DFT results

With PET-MAD-S 1.6+D3(BJ) (machine-learned potential), we obtain for beta-NaFeO2-type zinc germanium nitride(010) (6.5 Å film) a surface formation energy of 2.06 J/m².
Calculations on the (100) surface of Cs5Sr2BiSb2 [I4mm] (12.0 Å film) with DFT-PBEsol yield a VBM depth below vacuum of 2.17 eV.
Calculations on a neutral Sb-on-As antisite (site 2 of 4) in Ga5As4Sb [Cm] (30-atom cell, from the pure elements) with PBE+D3(BJ) yield a defect formation enthalpy ΔH<sub>f</sub> of 0.51 eV.
Calculations on orthorhombic SnTiHf<sub>2</sub>O<sub>8</sub> [No. 71] with SevenNet-0+D3(BJ) (machine-learned potential) yield a polycrystalline transverse sound velocity of 3.423 km s⁻¹ and a Θ<sub>D</sub> (elastic) of 497.4 K.
Calculations on copper with LDA (VWN) (remark: doubtful: the k-mesh, or the interpolation on it, may be too coarse) yield a density of states N(E) averaged over approximately E<sub>F</sub> ± 0.4 eV of 0.294 states/eV per atom.
With RPBE, we obtain for a (100)-oriented film of tantalum arsenide (about 9 Å thick, with Si for the outermost As) a density of states N(E) averaged over approximately E<sub>F</sub> ± 0.2 eV of 0.679 states/eV per atom.
In the lab, Lu2O3 (Ia-3) shows an electronic permittivity of 4 and a refractive index of 1.91 (polycrystal, at 1060 nm, prism method). With DFT-r2SCAN, we obtain for rhombohedral lutetium oxide [No. 167] a mean electronic dielectric constant ε<sub>∞</sub> of 3.977, a long-wavelength index of refraction (isotropic average) of 1.994 and a birefringence Δn (n<sub>e</sub> − n<sub>o</sub>) of -0.057.
With DFT-PBE, we obtain for a neutral missing N atom (v<sub>N</sub>) in tetragonal Hf<sub>3</sub>CN<sub>2</sub> [No. 139] (30-atom cell, from the pure elements) a defect formation enthalpy ΔH<sub>f</sub> of 3.39 eV.
With AM05, we obtain for substitutional In on the Zn site (In<sub>Zn</sub>) in trigonal ZnCd<sub>2</sub>Te<sub>3</sub> [No. 156] (1 in 4) a substitutional energy of 0.39 eV.
Measurements on Cu2O (cuprite, Pn-3m) find an electron affinity of 3.2 eV. Calculations on cubic cuprous oxide(111) [No. 224] (9.8 Å film) with DFT-PBEsol yield an EA of 4.28 eV.
Calculations on rhombohedral CrNaSe<sub>2</sub>(11-20) [No. 166] (5.7 Å film) with MACE-MPA-0 (machine-learned potential) yield a surface formation energy of 0.61 J/m².
Calculations on a neutral missing O atom (v<sub>O</sub>) (site 1 of 3) in β-yttrium disilicate [No. 12] (33-atom cell, from the pure elements) with SCAN (remark: doubtful: it includes the strain energy of another functional's geometry) yield a defect formation enthalpy ΔH<sub>f</sub> of 6.56 eV.
With MACE-MPA-0 (machine-learned potential), we obtain for Hf2ZrTi3N6 [P2/m] a G<sub>VRH</sub> of 133.8 GPa, a Young's modulus (Voigt–Reuss–Hill average) of 343.0 GPa and a Poisson's ratio ν<sub>H</sub> in the Hill approximation of 0.281.
Calculations on orthorhombic ZnMgTe<sub>2</sub>(100) [No. 31] (4.5 Å film) with PW91 yield a VBM depth below vacuum of 5.80 eV.
With PBE+D3(BJ), we obtain for a 2D sheet of monoclinic ReTaS<sub>4</sub> [No. 6] (2 layers) an average nearest-neighbor distance of 2.402 Å, a thickness t measured between outermost atomic centres of 9.259 Å and an average spacing between neighboring layers of 6.060 Å.
Calculations on rhombohedral Ti<sub>3</sub>WC<sub>4</sub> [No. 166] with DFT-r2SCAN yield an a of 3.058 Å and a lattice parameter c of 30.12 Å.
Experiment gives TiSi2 (Fddd) a work function of 3.95 eV. Calculations on orthorhombic titanium disilicide(010) [No. 71] (5.1 Å film) with DFT-r2SCAN yield a work function φ of 4.27 eV.
With optB88-vdW, we obtain for a neutral S vacancy in TiSeS [P-3m1] (24-atom cell, from the pure elements) (remark: doubtful: it includes the strain energy of another functional's geometry) a defect formation enthalpy ΔH<sub>f</sub> of 3.28 eV.
Calculations on the (010) surface of PdNiGeSi [Pmc21] (12.1 Å film) with DFT-PBE yield a work function φ of 4.27 eV.
With SevenNet-l3i5 (machine-learned potential), we obtain for substitutional Mg on the Na site (Mg<sub>Na</sub>) in rhombohedral ScNaO<sub>2</sub> [No. 166] (under +4.5% of biaxial strain in the (0001) plane, 1 in 7) a substitutional energy of 0.78 eV.
Calculations on a 2D sheet of In<sub>2</sub>ICl with DFT-PBE yield a VBM depth below vacuum of 4.81 eV.
In experiments on TaC (phase not stated), the mean surface energy is 1.29 J/m² (1373 K). Calculations on cubic tantalum carbide(110) (9.5 Å film) with DFT-PBE yield a surface formation energy of 3.19 J/m².
With DFT-PBEsol, we obtain for the (110) surface of NaBi [P4/mmm] (7.2 Å film) (remark: doubtful) a density of states N(E) averaged over approximately E<sub>F</sub> ± 0.2 eV of 0.803 states/eV per atom.
Experimentally, Zn3CdO4 (alloy, P63mc) has a band gap of 2.46 eV (film, near-band-edge luminescence). With HSEsol, we obtain for trigonal Zn<sub>3</sub>CdO<sub>4</sub> [No. 156] a calculated electronic band gap of 1.59 eV.
Calculations on monoclinic Ga<sub>3</sub>InAs<sub>4</sub>(010) [No. 8] (4.1 Å film) with DFT-PBE yield an EA of 3.64 eV.
With SevenNet-0 (machine-learned potential), we obtain for tetragonal Ni<sub>4</sub>ZnMgO<sub>8</sub> [No. 82] (remark: doubtful: the cell and its end members may not have kept one structure) an alloy formation enthalpy from the I41/a parent compounds MgNi<sub>2</sub>O<sub>4</sub> and ZnNi<sub>2</sub>O<sub>4</sub> of -1.428 meV/atom.
With DFT-r2SCAN, we obtain for orthorhombic Al<sub>3</sub>CuNiCo(010) [No. 38] (4.1 Å film) a density of states N(E) averaged over approximately E<sub>F</sub> ± 0.2 eV of 0.500 states/eV per atom.
Calculations on orthorhombic Ga<sub>2</sub>SeS(100) [No. 31] (9.3 Å film) with DFT-r2SCAN (remark: doubtful) yield a shortest interatomic distance of 2.171 Å.
With DFT-PBE, we obtain for rhombohedral RuCaN<sub>2</sub> [No. 160] an a of 3.367 Å and a lattice parameter c of 17.85 Å.
With DFT (LDA), we obtain for the (010) surface of La3Pb7 [Cmmm] (13.0 Å film) a work function φ of 3.55 eV.
Calculations on rhombohedral GaAlO<sub>3</sub> [No. 148] with DFT-PBE yield a volume per atom of 10.1 Å3/atom.
With DFT-PBE, we obtain for a neutral missing Ge atom (v<sub>Ge</sub>) in A15 niobium-germanium (32-atom cell) an average outward displacement of the defect's nearest neighbors of 0.025 Å and a max. displacement of host atoms of 0.027 Å.